First-principles data

| crystal | symmetry | functional | remark | magnetic moment per atom [μB/atom] | measured |
|---|---|---|---|---|---|
| CaLu2Te4 | P2/c | r2SCAN+rVV10 | - | 0.00 | - |
| Fr2MnFeCl6 | No. 164 | r2SCAN+U+rVV10 | - | 0.00 | - |
| Li3FeIn2O6 | C2/m | r2SCAN+U | - | 0.00 | - |
| cobalt(IV) fluoride (CoF4) | No. 66 | r2SCAN+U | - | 0.00 | - |
| Hf3InN | Cmcm | r²SCAN | - | 0.00 | - |
| CoGeF8 | No. 44 | r²SCAN | - | 0.00 | - |
| RbScTe2 | R-3m | r²SCAN | - | 0.00 | - |
| BaAg2SiS4 | No. 121 | r²SCAN | - | 0.00 | - |
| HfNi3Be2 | No. 74 | r²SCAN | - | 0.00 | - |
| Cs2Fe2AuO3 | P63 | r²SCAN | the magnetic order is undecided | 0.00 | - |
| strontium disilicide (SrSi2) | No. 65 | r²SCAN | - | 0.00 | - |
| Ba2OSe | No. 129 | r²SCAN | - | 0.00 | - |
| LaAuO2 | No. 166 | HSE | - | 0.00 | - |
| AgPt3O6 | No. 166 | r²SCAN | - | 0.00 | - |
| Pd2CrO5 | C2/m | r²SCAN | - | 0.00 | - |
| CsRhBr3 | No. 221 | r²SCAN | - | 0.20 | - |
| Fe2VAl | Cmmm | r²SCAN | - | 0.00 | - |
| KSmB4O8 | No. 18 | r²SCAN | 4f moments left out | 0.00 | - |
| ThMnC | P42/mmc | r²SCAN | - | 0.00 | - |
| MnSn(BO3)2 | No. 148 | r²SCAN | - | 0.00 | saturation moment per atom = 0.502 μB (powder, in a saturating field, 1.8 K, saturation magnetization in fields up to 14 T) |
| TiBe3 | No. 166 | r²SCAN | - | 0.23 | - |
| sodium trifluorocuprate (NaCuF3) | No. 72 | r²SCAN | - | 0.00 | - |
| VFeNi2 | No. 47 | r²SCAN | - | 0.68 | - |
| α-uranic oxide | No. 164 | r2SCAN+rVV10 | - | 0.00 | - |